formula  space group  system  functional  volume [Å3/atom]  measured
KB₂SbO₆  #148  -  SevenNet-0 (machine-learned potential)  13.1  KB2SbO6 (Cc): volume = 12.15 Å³/atom (293 K, diffraction)
wurtzite GaAs  P63mc  -3% biaxial strain in the (11-20) plane  bond-order (force field)  21.9  unstrained GaAs (F-43m): volume = 22.59 Å³/atom (diffraction)